{"formula": "SnGeS3", "sg": "P21/c", "xc": "SCAN", "volume per atom [Å^3/atom]": 26.1, "expt.": "volume 24.47 Å³/atom (diffraction)"}
{"formula": "L12 ErPt₃", "xc": "optB88-vdW", "length of lattice vector a [Å]": 4.101, "expt.": "a = 4.05 Å (ordered Cu3Au type)"}
{"formula": "monoclinic La₂Ti₂O₇", "xc": "HSEsol", "clamped-ion dielectric permittivity ε(∞)": 4.81}
{"formula": "tetragonal BiOBr", "xc": "r2SCAN meta-GGA", "theoretical band gap [eV]": 2.63, "expt.": "band gap 2.75 eV (indirect)"}
{"formula": "CdCl2-type NiCl₂", "xc": "r2SCAN+D3", "length of lattice vector a [Å]": 3.452, "lattice parameter c [Å]": 17.197, "expt.": "a = 3.47 Å"}
{"formula": "almandine (Fe₃Al₂Si₃O₁₂)", "xc": "r2SCAN meta-GGA", "net magnetic moment μ [μB/atom]": 0.20}
{"formula": "rock-salt HfC", "xc": "LAK", "aggregate shear modulus [GPa]": 198, "E_iso [GPa]": 470, "orientation-averaged Poisson's ratio": 0.185, "elastic stiffness c11 [GPa]": 532, "elastic stiffness c12 [GPa]": 107, "elastic stiffness c13 [GPa]": 107, "expt.": "shear modulus 193 GPa (B1 NaCl), Young's modulus 410 GPa (ceramic), Poisson's ratio 0.18 (cubic), C11 500 GPa (B1 NaCl, 298 K), C12 114 GPa (B1 NaCl, 298 K)"}
{"formula": "barite-type PbSO₄", "xc": "HSE06 hybrid DFT", "formation energy per atom [eV atom⁻¹]": -1.48, "expt.": "formation enthalpy -219.9 kcal/mol (BaSO4 type, 298 K)"}
{"formula": "Cs2SO4", "sg": "Pnma", "xc": "DFT-LDA", "formation energy per atom [eV atom⁻¹]": -2.20, "expt.": "formation enthalpy -339.4 kcal/mol (298 K)"}
{"formula": "C15 LuFe₂", "xc": "rev-vdW-DF2", "length of lattice vector a [Å]": 7.064, "expt.": "a = 7.218 Å (MgCu2 type)"}
{"formula": "CsLaP₄O₁₂", "sg": "P2₁", "xc": "HSE06+D3", "theoretical band gap [eV]": 7.26}
{"formula": "ZrSe3", "sg": "P21/m", "xc": "vdW-DF-cx", "length of lattice vector a [Å]": 5.376, "unit-cell parameter b [Å]": 3.725, "lattice parameter c [Å]": 9.380, "β [deg]": 97.26, "expt.": "a = 5.411, b = 3.749, c = 9.44 Å (on the paper's own axes)"}
{"formula": "tetragonal KCuF₃", "sg": "I4/mcm", "xc": "r2SCAN+U", "remark": "the highest of several in any direction; with HSE06's ε∞", "ωLO(q → 0) [cm^-1]": 558}
{"formula": "BiMn₂O₅", "sg": "Pbam", "xc": "vdW-DF-cx", "volume per atom [Å^3/atom]": 11.4, "expt.": "volume 11.59 Å³/atom (diffraction)"}
{"formula": "CsGdZnTe₃", "sg": "Cmcm", "xc": "r2SCAN+D3", "remark": "in its own antiferromagnetic order", "net magnetic moment μ [μB/atom]": 0.00}
{"formula": "ilmenite-type NiTiO₃", "xc": "r2SCAN+D3", "spin magnetic moment of Ni [μ_B]": 1.62, "expt.": "ordered moment 2.25 μB (ilmenite, for Ni)"}